Computed values

MnPdF6 (space group Fm-3m) by HSE06 hybrid DFT -> average volume per atom 15 Å³ per atom
BaZn2 (space group Imma) by r2SCAN meta-GGA -> average volume per atom 26 Å³ per atom
La2SnI2 (space group R-3m, rhombohedral) by rev-vdW-DF2 -> average volume per atom 40 Å³ per atom
tricobalt tetroxide (space group Imma, orthorhombic) by r2SCAN meta-GGA -> average volume per atom 9 Å³ per atom [observed: Co3O4 (Fd-3m): volume 9.43 Å³/atom (301 K, diffraction)]
Cs5(O2)2(OH)3·H2O (space group P1, triclinic) by r2SCAN meta-GGA -> average volume per atom 19 Å³ per atom
AlSiB6 (space group Cmmm, orthorhombic) by DFT (PBE) -> average volume per atom 11 Å³ per atom
ScMo2Fe6Ga4 (space group Immm, orthorhombic) by r2SCAN meta-GGA -> average volume per atom 14 Å³ per atom
Mn2Ni2Ga (space group I4mm, tetragonal) by r2SCAN meta-GGA -> average volume per atom 13 Å³ per atom
PdSnF6 (space group R-3) by DFT (PBE) -> average volume per atom 16 Å³ per atom
Rh3Sn (space group I4/mmm, tetragonal) by r2SCAN meta-GGA -> average volume per atom 15 Å³ per atom
KPdIrF7 (space group C2/c, monoclinic) by r2SCAN meta-GGA -> average volume per atom 17 Å³ per atom
CuFe2O3 (space group R3m, rhombohedral) by r2SCAN+U -> average volume per atom 11 Å³ per atom
NiFeSe2 (space group Pmma) by r2SCAN+rVV10 -> average volume per atom 17 Å³ per atom
CsAgCl2 (space group P4/nmm) by HSE06 hybrid DFT -> average volume per atom 33 Å³ per atom [observed: CsAgCl2 (Cmcm): volume 29.84 Å³/atom (diffraction)]
Tl2BiInO4 (space group C2/c, monoclinic) by r2SCAN meta-GGA -> average volume per atom 20 Å³ per atom
LiCaAlP2 (space group Cmc21, orthorhombic) by HSE06 hybrid DFT -> average volume per atom 19 Å³ per atom
AgRhF6 (space group P-1, triclinic) by r2SCAN meta-GGA -> average volume per atom 13 Å³ per atom
NiGa3S6 (space group P1, triclinic) by r2SCAN meta-GGA -> average volume per atom 21 Å³ per atom
Li3Ni3NbO8 (space group C2/m, monoclinic) by r2SCAN meta-GGA -> average volume per atom 10 Å³ per atom
FeBrCl2 (space group Pnnm, orthorhombic) by r2SCAN+U+rVV10 -> average volume per atom 23 Å³ per atom
Sr2ZrCl8 (space group P21/c, monoclinic) by r2SCAN+rVV10 -> average volume per atom 29 Å³ per atom
KLi2Sb (space group Pmmn, orthorhombic) by HSE06 hybrid DFT -> average volume per atom 27 Å³ per atom
Ba2Sr2NiO5 (space group R-3m, rhombohedral) by r2SCAN+U -> average volume per atom 17 Å³ per atom
ordered Sr0.5Ca0.5MgSi (space group Pmc21, orthorhombic) by r2SCAN meta-GGA -> average volume per atom 24 Å³ per atom
MnPdO4 (space group I41md, tetragonal) by r2SCAN meta-GGA -> average volume per atom 10 Å³ per atom
Ba2SrWO6 (space group C2/m, monoclinic) by PBE0 -> average volume per atom 16 Å³ per atom
AcOBr (space group P4/nmm) by r2SCAN+rVV10 -> average volume per atom 23 Å³ per atom [observed: volume 22.62 Å³/atom (diffraction)]
NiNbCl6 (space group P312, trigonal) by r2SCAN+U -> average volume per atom 26 Å³ per atom
MgMnGe (space group P4/nmm, tetragonal) by r2SCAN meta-GGA -> average volume per atom 18 Å³ per atom [observed: volume 17.14 Å³/atom (diffraction)]
CsNaSnSe2 (space group Pnma, orthorhombic) by r2SCAN+rVV10 -> average volume per atom 34 Å³ per atom
Zr3Co (space group Cmcm, orthorhombic) by DFT-LDA -> average volume per atom 18 Å³ per atom [observed: volume 19.83 Å³/atom (diffraction)]
KMn2O4 (space group P21/m, monoclinic) by DFT (PBE) -> average volume per atom 13 Å³ per atom